According to DFT (LDA), moly disulfide (space group P6₃/mmc, no. 194) has a mean atomic volume of 17.0 Å³/atom. In the lab, MoS2 (P63/mmc) shows a volume of 17.73 Å³/atom (diffraction).
According to DFT-r2SCAN, CoScB₄ (space group Cmmm, no. 65) has a shear modulus G of 189 GPa and an E-modulus of 448 GPa.
According to r2SCAN+rVV10, Zn2Ga10SiAs2Te13 (space group P1) has a ρ_calc of 5.44 g cm⁻³ and a cohesive energy of 3.14 eV per atom.
At the r2SCAN+rVV10 level, Ga₂Zn₂Te₃ (space group I4₁/amd, no. 141) shows a shear modulus G of 26 GPa and an E-modulus of 66 GPa.
At the DFT-r2SCAN level, L12 In₃Sc(110) surface shows a workfunction of 3.99 eV.
According to DFT-r2SCAN, Sc₂ErLaO₆ (space group Pmc2₁, no. 26) has a mean atomic volume of 12.7 Å³/atom.
According to DFT-r2SCAN, Re₄Ta₅Ti (space group P4/mmm, no. 123) has a mean atomic volume of 16.3 Å³/atom.
At the r2SCAN+rVV10 level, InAs (space group Pbam) shows a magnetic moment of 0.00 Bohr magnetons per atom.
According to DFT-r2SCAN, the (203) surface of Ta7Mo2Ga3 (space group P42/mmc) has a surface energy of 2.36 J m-2.
According to DFT-r2SCAN, MgCa₄Sr₅Te₁₀ (space group P2/m, no. 10) has a bulk modulus B of 36 GPa.
At the DFT-r2SCAN level, Pb₃Sc (space group Pm3̄m, no. 221) shows a formation energy of -0.17 eV per atom.
At the perturbation theory (r2SCAN) level, ordered ZnSb₀.₅As₀.₅ (space group Pca2₁, no. 29) (temperature: 600, bands: hse06, carriers: holes, doping: 19) shows a high-frequency dielectric constant used as input to AMSET of 19.7.
According to r2SCAN's bands fitted to HSE06's (with spin-orbit coupling), MgCu₂GeTe₄ (space group I4̄2m, no. 121) (temperature: 900, bands: hse06, carriers: holes, doping: 19) has an electronic band gap used (HSE06 hybrid functional, spin-orbit effects included) of 0.79 eV.
According to an index that was given by hand, Pd₂Y₂O₅ (space group P4₂/m, no. 84) (gap: HSE06, wavelength: 193, period: 100, width: 30, height: 150) (remark: with an index that was given by hand) has an extinction ratio of the wire grid at 193 nm of 56.4 dB, a transmission of the wire grid at 193 nm of 27 %, a thin-film refractive index (n) at λ = 193 nm of 2.22 and an extinction coefficient k of the film at 193 nm of 1.18.
At the DFT-r2SCAN level, SrTcO3 (space group Pnma) shows a bulk modulus B of 187 GPa.
At the r2SCAN+rVV10 level, Rh₂ScTmTe₂ (space group P2₁/m, no. 11) shows a formation energy of -1.02 eV per atom.
According to DFT-r2SCAN, the (101) surface of B19 MoIr (space group Pmma) has a surface energy of 3.22 J m-2.
At the DFT-r2SCAN level, Ga₇ScP₈(311) surface (space group F4̄3m, no. 216) (remark: may be polar) shows a surface energy of 1.05 J m-2.
According to DFT-r2SCAN, ScAsTe (space group Pnma, no. 62) has a mean atomic volume of 22.5 Å³/atom.
According to DFT-HSE06, Ta₅Bi₃K₈O₂₄ (space group R3̄m, no. 166) has a theoretical direct band gap of 2.85 eV, a ρ_calc of 6.05 g cm⁻³ and a signed distance to the hull of all other phases (positive above) of 30 meV per atom.
According to the Boltzmann equation for a metal (r2SCAN, scaled by Ziman's formula, with PBEsol's spin-orbit correction), Hf2CN (space group I41/amd) (spin-orbit: if heavy) has a phonon contribution to the resistivity at 77 K from Ziman's formula with the r2SCAN functional and any spin-orbit coupling (SOC) correction of 1.20 μΩ cm.
According to DFT-r2SCAN, SnAu₂CdSe₄ (space group C2/c, no. 15) has a ρ_calc of 7.20 g cm⁻³, a signed distance to the hull of all other phases (positive above) of 87 meV per atom and a cohesive energy of 2.96 eV per atom.
At the Boltzmann transport with scattering in proportion to the density of states (r2SCAN's bands fitted to HSE06's, without spin-orbit coupling) level, AgReCa₂H₆ (space group Fm3̄m, no. 225) (temperature: 600, bands: hse06, doping: 21) shows an n-type Seebeck coefficient S (n = 10²¹ cm⁻³, T = 600 K, τ⁻¹ ∝ DOS) of -50 uV/K and a thermoelectric power for 10²¹ holes/cm³ at 600 K assuming a relaxation time inversely proportional to the density of states of 253 uV/K.
At the DFT-r2SCAN level, Zn₄Si₁₀O₂₃F₂ (space group C2, no. 5) shows a mean atomic volume of 14.1 Å³/atom.